Calculated properties

formula	symmetry	system	theory	remark	result	measured
C2 Si1 Zr1	P3m1	-	SOGGA11	-	θ$_{D}$ from elastic constants 479.4 K	-
magnesium zinc telluride Mg$_{2}$Zn$_{3}$Te$_{5}$	I$\bar{4}$m2	-	r2SCAN	without LO-TO splitting	ω$_{max}$(Γ) 304 cm-1	-
O	Cmcm	external pressure of 3 GPa	DD-r2SCANH	-	theoretical bandgap energy 1.94 eV	-
Ca1 Ge1 O8 Sr5	Immm	-	r2SCAN	doubtful	hole effective mass (harmonic mean over directions) 1.284 m_e	-
scandium gold nickel boride ScAu$_{2}$NiB	P4/mmm	-	PBEsol	without LO-TO splitting	ω$_{max}$(Γ) 530 cm-1	-
MoSi2-type Au$_{2}$Al	I4/mmm	-1% isotropic strain within the (001) plane	r2SCAN	-	cell parameter a 3.311 Å; lattice parameter c 8.899 Å; mass density 14.33 g/cc; mean NN distance 2.718 Å; smallest first-neighbour distance of aluminum 2.718 Å; longest center-to-vertex distance in the Al coordination polyhedron 3.311 Å	-
barium platinum tin silicide BaPtSn$_{2}$Si	I4mm	-	r2SCAN+SOC	-	volume 24.4 Å³ per atom	-
indium nitride InN	F$\bar{4}$3m	-	LDA	-	volume 15.1 Å³ per atom	InN (P63mc): volume = 15.39 Å³/atom (diffraction)
Br2 Cl1 Lu1	P1	-	HSE06+BSE	doubtful	binding energy E$_{bind}$ of the lowest momentum-direct exciton 1.324 eV; excitation energy of the lowest-lying bright excitonic state 4.476 eV; real part of the complex refractive index at 589 nm with excitonic effects 1.989	-
Sr2AuP	R3m	on the lattice of Ba2AuP	optB88-vdW	-	theoretical smallest direct gap 0.753 eV	-
Sr-Pt-Al compound Sr$_{2}$PtAl	R3m	-	PBEsol	without LO-TO splitting	ω$_{max}$(Γ) 305 cm-1	-
Ta-Rh-Pt compound TaRhPt	P6$_{3}$/mmc	-	vdW-DF-cx	-	electronic density of states near the Fermi level (within about 0.2 eV) 0.490 states/eV per atom	-
Hg2 Se1 Te1	R3m	+1.5% isotropic strain within the (11$\bar{2}$0) plane	r2SCAN	-	lowest q = 0 optical phonon frequency ν$_{opt}$ (minus sign if imaginary) 17.61 cm-1	-
Al3PAs2	I-4m2	-0.8% biaxial strain in the (110) plane	LDA	-	theoretical smallest direct gap 1.645 eV	-
scandium zirconium germanide ScZrGe$_{4}$	F$\bar{4}$3m	-	PBEsol	without LO-TO splitting	ω$_{max}$(Γ) 247 cm-1	-
In-Mg compound In$_{2}$Mg	C2/m	-	PBEsol	doubtful	electronic density of states near the Fermi level (within about 0.2 eV) 0.422 states/eV per atom	-
tin cadmium zinc telluride SnCd$_{2}$Zn$_{3}$Te$_{6}$	P3m1	-	PBEsol	doubtful	⟨ε$_{∞}$⟩ 10.10; directionally averaged long-wavelength refractive index 3.178	-
Cd3 Hg1 S2 Se2	R3m	-	r2SCAN	-	effective mass of electrons 0.07 m_e	-
LaYCu2Si2	P-3m1	-	PBEsol	-	incompressibility 97 GPa	-
Pt-Pb compound Pt$_{4}$Pb	I4/m	-	vdW-DF-cx	without LO-TO splitting	ω$_{max}$(Γ) 149 cm-1	-
Br4 I2 Na2 Te1	C2/m	-	v2-sregTM	-	effective mass of electrons 0.78 m_e	-
CsNaS	R-3m	-	PBEsol	-	lowest q = 0 optical phonon frequency ν$_{opt}$ (minus sign if imaginary) 46.93 cm-1	-
Sc-Ag-In compound ScAg$_{2}$In$_{4}$	P4/mmm	-	PBEsol	-	single-crystal elastic constant C33 115.4 GPa; single-crystal elastic constant C44 37.44 GPa; ν$_{VRH}$ 0.313; isotropic aggregate V$_{P}$ 3.837 km s⁻¹; polycrystalline shear wave velocity 2.000 km s⁻¹; θ$_{D}$ from elastic constants 239.8 K	-
Se3 Ta1 Te1 W1	P3m1	shear strain of +4.5% between the [0001] and [1$\bar{1}$00] directions	r2SCAN+D3(BJ)	without LO-TO splitting	ω$_{max}$(Γ) 294 cm-1	-